Formula & Space group & Case & experimental value & Method & Remark & Result \\
\hline
AlBNP & P3m1 & -1.5% isotropic strain within the (0001) plane & - & HSE12s & - & calculated lowest direct band-gap energy E$_{dir}$ 2.273 eV \\
ZrGaSi & P-6m2 & - & - & HSE06 & - & D(E) averaged from about 0.2 eV below to about 0.2 eV above E$_{F}$ 0.576 states/eV per atom; average band velocity magnitude at E$_{F}$ 6.482 10⁵ m/s \\
WVS3Te & P3m1 & - & - & rVV10 & - & elastic modulus C$_{13}$ 12.09 GPa; elastic modulus C$_{33}$ 56.86 GPa; elastic modulus C$_{44}$ 10.13 GPa; largest atomic spin magnetic moment 0.669 μ_B; Poisson's ratio ν$_{H}$ in the Hill approximation 0.269 \\
Sr$_{2}$CuO$_{3}$ (distrontium cuprate) & Immm & +1% [001] uniaxial strain & - & PBEsol+DMFT & - & largest instantaneous d-electron local moment 0.763 μ_B \\
H (hydrogen) & P6$_{3}$/mmc & at p = 1 GPa & - & sX-LDA & - & cell volume per atom 6.9 Å3/atom \\
H$_{4}$NiO$_{2}$Br$_{2}$ & C2/m & - & - & HSE06 & - & calculated bandgap energy 3.52 eV \\
CaB$_{2}$HfO$_{6}$ & R-3c & - & - & DD-PBE0 & - & calculated bandgap energy 8.47 eV \\
half-Heusler ZrRuTe & - & - & - & PBEsol & - & calculated lowest direct band-gap energy E$_{dir}$ 1.134 eV \\
RuCu$_{2}$Ag & F-43m & - & - & r2SCAN & - & D$_{calc}$ 10.03 g/cc; mean distance to the closest neighbouring atom 2.624 angstrom; cell parameter a 6.060 angstrom; average distance from the Ag site to its 8 nearest neighbors 2.624 angstrom \\
AgAu & P4/nmm & on the lattice of AgIn & - & LAK & - & D(E) averaged from about 0.2 eV below to about 0.2 eV above E$_{F}$ 0.276 states/eV per atom \\
Sc$_{2}$AlN$_{3}$ & I4/mmm & +2.25% [001] uniaxial strain & - & vdW-DF-C09 & - & calculated lowest direct band-gap energy E$_{dir}$ 0.348 eV \\
Al$_{4}$CO$_{4}$ (aluminum tetraoxycarbide) & Cmc2$_{1}$ & +0.5% isotropic strain within the (001) plane & - & PBEsol & - & E$_{strain}$ 0.461 meV atom⁻¹; mean in-plane normal stress in the tension-positive convention 1.181 GPa \\
WFe2Ni & P4/mmm & at 2.5 GPa & - & TASK & doubtful & D(E) averaged from about 0.2 eV below to about 0.2 eV above E$_{F}$ 0.659 states/eV per atom; average band velocity magnitude at E$_{F}$ 3.317 10⁵ m/s; spin polarization ratio near the Fermi energy -0.90 %; largest atomic spin magnetic moment 2.034 μ_B \\
VSi4C5 & P3m1 & - & - & PBEsol & - & v$_{t}$ (polycrystal) 6.136 km/s; Debye temperature from elastic constants 924.6 K \\
ScCuCo$_{2}$C & P4/mmm & - & - & PBEsol & - & D(E) averaged from about 0.4 eV below to about 0.4 eV above E$_{F}$ 0.743 states/eV per atom; maximum zone-centre vibrational frequency of the computational cell 703.9 1/cm \\
LaCuAlSi2 & I4mm & - & - & HSE06 & - & calculated bandgap energy 0.00 eV \\
Na$_{2}$SiN$_{2}$ & C2/m & - & - & GAM & - & Voigt–Reuss–Hill shear modulus 17.45 GPa; aggregate Young's modulus Y (VRH) 45.14 GPa; Poisson's ratio ν$_{H}$ in the Hill approximation 0.293 \\
LuPd & Cmcm & - & LuPd (Pm-3m): volume = 20.04 Å³/atom (diffraction) & AM05 & - & cell volume per atom 20.4 Å3/atom \\
HfMoGe & Pnma & +1% isotropic strain within the (010) plane & - & r2SCAN+SOC & - & calculated bandgap energy 0.00 eV \\
ZrMoIr$_{6}$ & P4/mmm & - & - & r2SCAN+SOC & - & D(E) averaged from about 0.2 eV below to about 0.2 eV above E$_{F}$ 0.393 states/eV per atom \\
CrHfAs$_{2}$ & P-3m1 & +2% isotropic strain within the (0001) plane & - & LDA & - & D(E) averaged from about 0.4 eV below to about 0.4 eV above E$_{F}$ 0.569 states/eV per atom; largest atomic spin magnetic moment 2.644 μ_B \\
CsRb$_{2}$As & Fm-3m & - & - & PBEsol+D3(BJ) & without LO-TO splitting & maximum zone-center phonon frequency (no LO-TO splitting) 100 1/cm \\
Ti$_{2}$Sn & P6$_{3}$/mmc & +3% isotropic strain within the (0001) plane & - & HSE06 & - & softest optical mode frequency at q = 0 (negative if unstable) -77.12 1/cm \\
CdZn$_{3}$S$_{2}$Se$_{2}$ & Pm & - & - & PBEsol & - & calculated bandgap energy 1.30 eV \\
ScAg$_{2}$InO$_{4}$ & P-3m1 & - & - & PBEsol & - & static ε$_{r}$ 11.5 \\
Mg$_{2}$Cd$_{2}$HgSeTe$_{4}$ & Cm & - & - & LDA & doubtful: it includes the strain energy of another functional's geometry & alloy formation enthalpy from the Imm2 parent compounds Cd$_{4}$HgSeTe$_{4}$ and Mg$_{4}$HgSeTe$_{4}$ 1.944 meV atom⁻¹ \\
NbTaB$_{2}$ & Pmc2$_{1}$ & - & - & PET-OMat-S (machine-learned potential) & - & K$_{0}$ 271 GPa \\
NiIn$_{6}$ & P4/mmm & - & - & BEEF-vdW & - & calculated bandgap energy 0.00 eV \\
SrZrN$_{2}$ & P4/nmm & cell parameters taken from SrTiN$_{2}$ & - & PBEsol & without LO-TO splitting & maximum zone-center phonon frequency (no LO-TO splitting) 861 1/cm \\
BaAuIn$_{3}$ & I4mm & -2% isotropic strain within the (110) plane & - & PET-MAD-S 1.6 (machine-learned potential) & - & cell volume per atom 27.3 Å3/atom \\
Mo$_{4}$Pt$_{3}$Cu & Cmm2 & - & - & HSE06 & - & calculated bandgap energy 0.00 eV \\
Cd$_{4}$SeO$_{3}$ & P-43m & - & - & PBEsol & - & cell volume per atom 18.7 Å3/atom \\